DFT results

We ran HSE06 on orthorhombic Ru$_{2}$CuAl$_{6}$ (space group Immm, orthorhombic) and found that its calculated band gap is 0.00 eV.

When orthorhombic TiMo$_{3}$Se$_{6}$Te$_{2}$ (space group Imm2, orthorhombic) is calculated with TASK, the density of states within about 0.4 eV of the Fermi level is 0.425 states/eV per atom.

We ran TPSSh on trigonal Cd$_{5}$Hg$_{3}$S$_{8}$ (space group P3m1, trigonal) (ordered, space group P3m1, 25% unlike pairs) and found that its calculated band gap is 1.08 eV.

When orthorhombic B$_{8}$P$_{6}$SbAs (space group Amm2, orthorhombic) (uniaxial [001] strain of -3.6%) is calculated with HSE06, the mean electron effective mass is 0.29 electron masses.

When VNiGe (space group P-6m2) is calculated with LDA, the density of states within about 0.2 eV of the Fermi level is 1.061 states/eV per atom and the mean Fermi velocity is 1.826 10⁵ m/s.

We ran LDA on hexagonal BaLi$_{2}$Si (space group P6$_{3}$/mmc, hexagonal) and found that its density of states within about 0.2 eV of the Fermi level is 0.291 states/eV per atom.

When tetragonal Sr$_{2}$Cd$_{3}$ZnGa$_{4}$ (space group P$\bar{4}$m2, tetragonal) is calculated with r2SCAN (remark: without LO-TO splitting), the highest zone-center phonon frequency is 186 cm⁻¹.

When monoclinic C$_{3}$H$_{6}$S (space group P2$_{1}$/c, monoclinic) (P = 1.5 GPa) is calculated with LDA, the mean electron effective mass is 6.36 electron masses.

When orthorhombic scandium sesquioxide (space group Pbca, orthorhombic) (+1.2% isotropic strain within the (100) plane) is calculated with r2SCAN, the hole mass (harmonic mean over directions) is 1.493 m_e, the energy relative to the unstrained cell is 3.213 meV/atom and the mean in-plane stress, positive in tension is 3.674 GPa.

We ran SevenNet-0 (machine-learned potential) on Mg2V2O7 (space group C2/m) and found that its volume is 12.6 Å³ per atom. In the lab, Mg2V2O7 (P-1) shows a volume of 12.13 Å³/atom (diffraction).

When cubic CdNbF$_{6}$ (space group Fm$\bar{3}$m, cubic) is calculated with LDA (remark: doubtful: the average over energy may be far from the value at the Fermi level itself, and can even change the other way), the density of states within about 0.2 eV of the Fermi level is 1.907 states/eV per atom.

We ran HSE06+D3(BJ) on orthorhombic ReW$_{3}$S$_{4}$Se$_{4}$ (space group Imm2, orthorhombic) and found that its formation energy is -0.70 eV per atom.